First-principles data

In the lab, Cs3Sb (Fm-3m) shows a work function of 1.5 eV (film, doped, photoelectron energy spectra in PEEM). According to r2SCAN+rVV10, the (100) facet of cubic cesium antimonide (top layer half a plane of Cs, then CsSb) (remark: The ionisation energy lies outside the usual range, so it may be wrong) has a work function of 1.58 eV.

At the r²SCAN level, the (100) facet of MnCrV₆ [#38] (top layer V₃Mn, then V₃Cr) shows a work function of 4.51 eV.

At the r²SCAN level, the (031) facet of In₃Ir₂TiHf₂ [#38] (top layer half a plane of In, then Ir) shows a work function of 4.59 eV.

At the r2SCAN+rVV10 level, the (01-12) surface of MgMnIn4Se8 [R3m] (ending in half a plane of Mg over 2 Se) shows a work function of 4.99 eV.

According to r²SCAN, the (01-12) surface of Ba2LaFe3O9 [P-3m1] (ending in half a plane of O over LaFeO) has a work function of 4.34 eV.

At the r²SCAN level, the (103) facet of RhNbBaAs₂ [#119] (top layer Rh, then As) shows a work function of 3.74 eV.

At the r²SCAN level, the (011) facet of CuNiY₂ [#38] (top layer half a plane of Y, then Cu) shows a work function of 3.07 eV.

At the r²SCAN level, the (110) facet of alpha-V₅As₃ (top layer half a plane of As, then 2 V) shows a work function of 4.64 eV.